Computed values

| Formula | Symmetry | System | Method | Remark | Result | experiment |
|---|---|---|---|---|---|---|
| GeS2 | P3121 | - | PET-OMat-S (machine-learned potential) | doubtful: it includes the strain energy of another functional's geometry | formation enthalpy -0.23 eV/atom | GeS2 (P21/c): formation enthalpy -125 kJ/mol (at 298 K, by fluorine bomb calorimetry) |
| S | I4/mmm | at 2 GPa | HSE06+D3(BJ) | - | calculated bandgap energy 0.00 eV | S (Fddd) at ambient pressure: band gap 2.5 eV |
| Mn2Ga2AlIn | Cm | - | DFT (PBEsol) | - | formation enthalpy -0.07 eV/atom | - |
| Ca2MgNi4Al3 | P-4m2 | uniaxial [001] strain of -0.8% | WC | doubtful | density of electronic states g(E) within roughly 0.2 eV on either side of the Fermi level 0.562 states/eV per atom | - |
| TiCo5 | F-43m | using the HfCo5 cell parameters | LAK | doubtful | net magnetic moment μ 1.38 μB per atom | - |
| Co2Ag3Ir3 | Amm2 | - | DFT (r2SCAN) | - | calculated bandgap energy 0.00 eV | - |
| CuIn4AlTe8 | P-42m | - | DFT (PBEsol) | - | formation enthalpy -0.27 eV/atom | - |
| Cu2GeSe3 (copper germanium selenide) | Cm | - | DFT (PBEsol) | - | density of electronic states g(E) within roughly 0.4 eV on either side of the Fermi level 0.400 states/eV per atom | - |